{"formula": "Ti₃N", "sg": "P6₃22, hexagonal", "xc": "r²SCAN", "length of lattice vector a [Å]": 5.143, "c-axis lattice parameter [Å]": 4.832, "crystallographic density Dx [g/cm3]": 4.730, "average nearest-neighbor distance [Å]": 2.071}
{"formula": "C₆H₂Br₂N₂O", "sg": "P2₁2₁2₁, orthorhombic", "case": "P = 2 GPa", "measured": "C6H2Br2N2O (P212121): a = 4.098, b = 6.553, c = 26.857 Å (200 K, diffraction, on the paper's own axes)", "xc": "r2SCAN+D3(BJ)", "length of lattice vector a [Å]": 3.829, "b [Å]": 6.369, "c-axis lattice parameter [Å]": 26.58, "crystallographic density Dx [g/cm3]": 2.847, "average nearest-neighbor distance [Å]": 1.339, "shortest N–neighbor distance in the first coordination shell [Å]": 1.316}
{"formula": "Sc₃Cu₄", "sg": "I4/mmm, tetragonal", "xc": "r²SCAN", "length of lattice vector a [Å]": 3.292, "c-axis lattice parameter [Å]": 21.02, "crystallographic density Dx [g/cm3]": 5.673, "average nearest-neighbor distance [Å]": 2.670, "shortest Sc–neighbor distance in the first coordination shell [Å]": 2.694, "d_max from Sc to its first coordination shell [Å]": 2.750}
{"formula": "Na₃LiO₄", "sg": "Amm2, orthorhombic", "xc": "HSE", "length of lattice vector a [Å]": 3.960, "b [Å]": 7.865, "c-axis lattice parameter [Å]": 7.166, "crystallographic density Dx [g/cm3]": 2.082, "average nearest-neighbor distance [Å]": 1.822}
{"formula": "carbon dioxide", "sg": "Pbcn, orthorhombic", "case": "P = 8 GPa", "measured": "CO2 (solid, Pa-3) at ambient pressure: density 1557 kg/m³ (198 K)", "xc": "HSE06+D3", "length of lattice vector a [Å]": 4.329, "b [Å]": 5.650, "c-axis lattice parameter [Å]": 5.254, "crystallographic density Dx [g/cm3]": 2.275, "average nearest-neighbor distance [Å]": 1.158, "shortest C–neighbor distance in the first coordination shell [Å]": 1.158}
{"formula": "CdI2-type nickel(IV) oxide", "xc": "HSE06+D3", "length of lattice vector a [Å]": 2.761, "c-axis lattice parameter [Å]": 4.589, "crystallographic density Dx [g/cm3]": 4.971, "average nearest-neighbor distance [Å]": 1.846, "shortest Ni–neighbor distance in the first coordination shell [Å]": 1.846, "d_max from Ni to its first coordination shell [Å]": 1.846}
{"formula": "C6H20Cl2N2O10", "sg": "C2/c", "case": "at 1.5 GPa", "measured": "C6H20Cl2N2O10 (C2/c): a = 16.86, b = 7.266, c = 14.453 Å (single crystal, 150 K, single-crystal X-ray diffraction, on the paper's own axes)", "xc": "rVV10", "length of lattice vector a [Å]": 16.55, "b [Å]": 7.066, "c-axis lattice parameter [Å]": 13.27, "crystallographic density Dx [g/cm3]": 1.835, "average nearest-neighbor distance [Å]": 1.165, "shortest Cl–neighbor distance in the first coordination shell [Å]": 1.466}
{"formula": "CuAg₅", "sg": "Cmmm, orthorhombic", "case": "(001)-plane biaxial strain: +1.5%", "xc": "r²SCAN", "length of lattice vector a [Å]": 4.087, "b [Å]": 12.23, "c-axis lattice parameter [Å]": 3.954, "crystallographic density Dx [g/cm3]": 10.13, "average nearest-neighbor distance [Å]": 2.806, "shortest Cu–neighbor distance in the first coordination shell [Å]": 2.798}
{"formula": "CaCo₃CuB", "sg": "P6/mmm, hexagonal", "case": "(0001)-plane biaxial strain: -0.75%", "xc": "GGA-PBEsol", "length of lattice vector a [Å]": 4.955, "c-axis lattice parameter [Å]": 6.846, "crystallographic density Dx [g/cm3]": 6.645, "average nearest-neighbor distance [Å]": 2.225, "shortest Ca–neighbor distance in the first coordination shell [Å]": 2.849, "d_max from Ca to its first coordination shell [Å]": 3.423}
{"formula": "Mg2Pb", "sg": "Fm-3m", "measured": "a = 6.85 Å (antifluorite), density 5.1 g/cm³ (antifluorite)", "xc": "r²SCAN", "length of lattice vector a [Å]": 6.824, "crystallographic density Dx [g/cm3]": 5.348, "average nearest-neighbor distance [Å]": 2.955}
{"formula": "4Hc-tantalum(IV) selenide", "measured": "a = 3.434 Å (4Hc); TaSe2 (α): density 8.6 g/cm³", "xc": "r2SCAN+D3(BJ)", "length of lattice vector a [Å]": 3.450, "c-axis lattice parameter [Å]": 25.68, "crystallographic density Dx [g/cm3]": 8.503, "average nearest-neighbor distance [Å]": 2.593, "shortest Ta–neighbor distance in the first coordination shell [Å]": 2.591, "d_max from Ta to its first coordination shell [Å]": 2.596}
{"formula": "bismuthinite (bismuth sulphide)", "case": "(100)-plane biaxial strain: +3%", "measured": "Bi2S3 (Pnma): a = 11.322 Å (powder X-ray diffraction, on the paper's own axes); unstrained Bi2S3 (Pnma): density 6.7 g/cm³", "xc": "r2SCAN+D3(BJ)", "length of lattice vector a [Å]": 11.06, "b [Å]": 4.101, "c-axis lattice parameter [Å]": 11.40, "crystallographic density Dx [g/cm3]": 6.604, "average nearest-neighbor distance [Å]": 2.642, "shortest S–neighbor distance in the first coordination shell [Å]": 2.582}
{"formula": "Cd₅Hg₃S₈", "sg": "P3m1, trigonal", "xc": "r²SCAN", "length of lattice vector a [Å]": 4.181, "c-axis lattice parameter [Å]": 27.20, "crystallographic density Dx [g/cm3]": 5.727, "average nearest-neighbor distance [Å]": 2.554, "shortest Hg–neighbor distance in the first coordination shell [Å]": 2.564, "d_max from Hg to its first coordination shell [Å]": 2.576}
{"formula": "Ti6O", "sg": "P-31c", "case": "-2% biaxial strain in the (0001) plane", "measured": "unstrained Ti6O (P-31c): a = 5.14, c = 9.48 Å (diffraction)", "xc": "r²SCAN", "length of lattice vector a [Å]": 5.007, "c-axis lattice parameter [Å]": 9.569, "crystallographic density Dx [g/cm3]": 4.847, "average nearest-neighbor distance [Å]": 2.078, "shortest O–neighbor distance in the first coordination shell [Å]": 2.078, "d_max from O to its first coordination shell [Å]": 2.078}
{"formula": "TiGeO₄", "sg": "I4̄, tetragonal", "case": "(001)-plane biaxial strain: +0.75%", "xc": "HSE", "length of lattice vector a [Å]": 5.667, "c-axis lattice parameter [Å]": 8.068, "crystallographic density Dx [g/cm3]": 2.365, "average nearest-neighbor distance [Å]": 1.744, "shortest O–neighbor distance in the first coordination shell [Å]": 1.734, "d_max from O to its first coordination shell [Å]": 1.792}
{"formula": "Na₂VS₂F", "sg": "C2/m, monoclinic", "xc": "GGA-PBEsol", "length of lattice vector a [Å]": 5.900, "b [Å]": 3.395, "c-axis lattice parameter [Å]": 9.319, "crystallographic density Dx [g/cm3]": 3.203, "average nearest-neighbor distance [Å]": 2.378, "lattice angle β of the conventional cell [deg]": 90.08}